Simulation summary

- tetragonal SrBaTi2O6 (strontium barium titanium oxide) in P4/mmm, in the unit cell of SrBaHf2O6: DFT-PBE (remark: doubtful) conduction-band effective mass 0.66 m0
- rhombohedral Y3Sc3InN7 (yttrium scandium indium nitride) in R3m, ε_[0001] = +1.5%, uniaxial: DFT-PBE conduction-band effective mass 0.33 m0
- cubic barium chloride, ε_[001] = +1.5%, uniaxial: DFT (LDA) (remark: doubtful) conduction-band effective mass 0.85 m0
- Ti2N2O in Cmc21: DFT (LDA) conduction-band effective mass 0.90 m0
- Li7VAs4 in C2/c, +3.6% shear strain between [100] and [010]: DFT-PBEsol conduction-band effective mass 1.59 m0
- InGaZnO4 in R3m, -0.75% biaxial strain in the (0001) plane: DFT-r2SCAN conduction-band effective mass 0.23 m0 [observed: unstrained InGaZnO4 (R-3m): electron mass 0.2 m_e (Seebeck coefficient against carrier density)]
- orthorhombic KCoO2 (potassium cobalt oxide) in Cmme, biaxially strained by +3% in the (001) plane: DFT (LDA) conduction-band effective mass 3.13 m0
- trigonal MgGe2HfO5 in P3m1: rVV10 conduction-band effective mass 0.65 m0
- orthorhombic AlB7As8 in Imm2: LAK conduction-band effective mass 0.30 m0
- 8H-SiC in P63mc: r²SCAN+D3(BJ) conduction-band effective mass 0.38 m0 [observed: SiC (6H, P63mc): electron mass 0.69 m_e]
- orthorhombic antimony sulfobromide (SbSBr) in Pnma: DFT (LDA) conduction-band effective mass 0.37 m0
- monoclinic Sc5In2N7 (scandium indium nitride) in C2/m: PW91 conduction-band effective mass 0.40 m0